Benchmark for BaMnSnS4 (Fdd2)

Volume. Calculations give 27.04 Å³/atom with r2SCAN+rVV10. Measurements give 26.95 Å³/atom (diffraction).

Density. Calculations give 3.85 g/cm³ with r2SCAN+rVV10. In the lab it is 3.74 g/cm³ (orthorhombic, directly measured density) and 3.828 g/cm³ (orthorhombic, single crystal, X-ray density).

Band gap. Calculations give 2.20 eV with r2SCAN+rVV10 and 3.17 eV with HSE06. Experiment gives 1.9 eV (orthorhombic).